{"formula": "ordered Mg2Zr0.5Hf0.5O4", "sg": "C2/m", "xc": "DFT (PBEsol)", "V/N [Å³/atom]": 12}
{"formula": "GaN5O14", "sg": "I-4", "case": "at 4.5 GPa", "xc": "PET-OMat-S+D3(BJ) (machine-learned potential)", "V/N [Å³/atom]": 11, "measured": "GaN5O14 (C2) at ambient pressure: volume = 12.78 Å³/atom (173 K, diffraction)"}